KInTe2 (I-4m2, tetragonal) by PET-OMat-S (machine-learned potential) => lattice thermal conductivity (κxx + κyy + κzz)/3 at 300 K 0.917 W/(m·K), phonon thermal conductivity perpendicular to the c-axis at 300 K 1.135 W/(m·K), κL,c(300 K) 0.479 W/(m·K), average κL at 300 K (isotopically pure) 0.921 W/(m·K)
NbCoSi (F-43m, cubic), +4.5% uniaxial strain along [111] by PET-OMat-S (machine-learned potential) => lattice thermal conductivity (κxx + κyy + κzz)/3 at 300 K 24.62 W/(m·K), phonon thermal conductivity perpendicular to the c-axis at 300 K 25.25 W/(m·K), κL,c(300 K) 23.36 W/(m·K), average κL at 300 K (isotopically pure) 24.73 W/(m·K)
ordered Mg0.8Zn0.2O (I4/mmm, tetragonal), at 12 GPa by PET-OMat-S (machine-learned potential) => lattice thermal conductivity (κxx + κyy + κzz)/3 at 300 K 26.64 W/(m·K), phonon thermal conductivity perpendicular to the c-axis at 300 K 30.31 W/(m·K), average κL at 300 K (isotopically pure) 28.36 W/(m·K)
Sc2InN3 (P-3m1, trigonal), at 8 GPa by PET-MAD-S 1.6+D3(BJ) (machine-learned potential) => lattice thermal conductivity (κxx + κyy + κzz)/3 at 300 K 22.38 W/(m·K), phonon thermal conductivity perpendicular to the c-axis at 300 K 24.02 W/(m·K), κL,c(300 K) 19.10 W/(m·K), average κL at 300 K (isotopically pure) 22.41 W/(m·K)
CaMg2AsP (P3m1), 3 + 3 superlattice by DFT (PBEsol) => lattice thermal conductivity (κxx + κyy + κzz)/3 at 300 K 4.298 W/(m·K), phonon thermal conductivity perpendicular to the c-axis at 300 K 4.976 W/(m·K), κL,c(300 K) 2.941 W/(m·K), average κL at 300 K (isotopically pure) 4.340 W/(m·K)
wurtzite CdSe, -0.8% biaxial strain in the (11-20) plane by PET-OMAD-S (machine-learned potential) => lattice thermal conductivity (κxx + κyy + κzz)/3 at 300 K 7.587 W/(m·K), phonon thermal conductivity perpendicular to the c-axis at 300 K 7.283 W/(m·K), κL,c(300 K) 8.196 W/(m·K), average κL at 300 K (isotopically pure) 7.801 W/(m·K) [measured: CdSe (hexagonal, P63mc): thermal conductivity = 6.9 W/(m K) (single crystal, along c, undoped); unstrained CdSe (P63mc): thermal conductivity = 9 W/(m K) (295 K); unstrained CdSe (hexagonal, point group 6mm, P63mc): thermal conductivity = 6.2 W/(m K) (single crystal, in the basal plane, 293 K)]
Si by PET-OMAD-S (machine-learned potential) => lattice thermal conductivity (κxx + κyy + κzz)/3 at 300 K 107.1 W/(m·K), average κL at 300 K (isotopically pure) 112.2 W/(m·K) [measured: thermal conductivity = 148 W/(m K) (diamond)]
NbVFe2Sb2 (P-4m2, tetragonal) by r2SCAN meta-GGA => lattice thermal conductivity (κxx + κyy + κzz)/3 at 300 K 19.28 W/(m·K), phonon thermal conductivity perpendicular to the c-axis at 300 K 20.31 W/(m·K), κL,c(300 K) 17.23 W/(m·K), average κL at 300 K (isotopically pure) 19.42 W/(m·K)
Sr4Se3S (Pm-3m) by PET-OMat-S (machine-learned potential) => lattice thermal conductivity (κxx + κyy + κzz)/3 at 300 K 6.640 W/(m·K), average κL at 300 K (isotopically pure) 6.733 W/(m·K)
rutile SnO2 (P4_2/mnm, tetragonal), +0.75% biaxial strain in the (100) plane by PET-OMat-S+D3(BJ) (machine-learned potential) => lattice thermal conductivity (κxx + κyy + κzz)/3 at 300 K 34.22 W/(m·K), phonon thermal conductivity perpendicular to the c-axis at 300 K 29.19 W/(m·K), κL,c(300 K) 44.27 W/(m·K), average κL at 300 K (isotopically pure) 35.90 W/(m·K) [measured: unstrained SnO2 (P42/mnm): thermal conductivity = 0.311 W/(cm K) (ceramic, 315 K, 98 wt% SnO2, bulk density 6.5 g/cm3); unstrained SnO2 (rutile, P42/mnm): thermal conductivity = 55 W/(m K) (in the basal plane); unstrained SnO2 (tetragonal, P42/mnm): thermal conductivity = 51.4 W/(m K) (single crystal, along c, 298 K, laser flash)]
AlP (P4_2/mnm, tetragonal), -3% uniaxial strain along [001] by PET-OMAD-S (machine-learned potential) => lattice thermal conductivity (κxx + κyy + κzz)/3 at 300 K 32.41 W/(m·K), phonon thermal conductivity perpendicular to the c-axis at 300 K 29.20 W/(m·K), κL,c(300 K) 38.84 W/(m·K), average κL at 300 K (isotopically pure) 32.41 W/(m·K) [measured: unstrained AlP (sphalerite, F-43m): thermal conductivity = 92 W/(m K) (300 K); unstrained AlP (zincblende, F-43m): thermal conductivity = 90 W/(m K) (298 K), thermal conductivity = 0.9 W/(cm K)]
Cd3SeTe2 (Pmm2, orthorhombic) by PET-MAD-S 1.6 (machine-learned potential) => lattice thermal conductivity (κxx + κyy + κzz)/3 at 300 K 3.522 W/(m·K), average κL at 300 K (isotopically pure) 3.562 W/(m·K)
HgZn2S3 (R3m) by r2SCAN meta-GGA => lattice thermal conductivity (κxx + κyy + κzz)/3 at 300 K 2.171 W/(m·K), phonon thermal conductivity perpendicular to the c-axis at 300 K 2.695 W/(m·K), κL,c(300 K) 1.125 W/(m·K), average κL at 300 K (isotopically pure) 2.228 W/(m·K)
AgTl3P2Se2 (P-4m2) by r2SCAN meta-GGA (remark: doubtful) => lattice thermal conductivity (κxx + κyy + κzz)/3 at 300 K 2.113 W/(m·K), phonon thermal conductivity perpendicular to the c-axis at 300 K 2.449 W/(m·K), average κL at 300 K (isotopically pure) 2.120 W/(m·K)
Ga5BAs6 (Pmm2, orthorhombic) by PET-OMAD-S+D3(BJ) (machine-learned potential) => lattice thermal conductivity (κxx + κyy + κzz)/3 at 300 K 19.08 W/(m·K), average κL at 300 K (isotopically pure) 19.38 W/(m·K)
CsMg2Zn2As3 (Pmmm, orthorhombic) by r2SCAN meta-GGA => lattice thermal conductivity (κxx + κyy + κzz)/3 at 300 K 1.688 W/(m·K), average κL at 300 K (isotopically pure) 1.709 W/(m·K)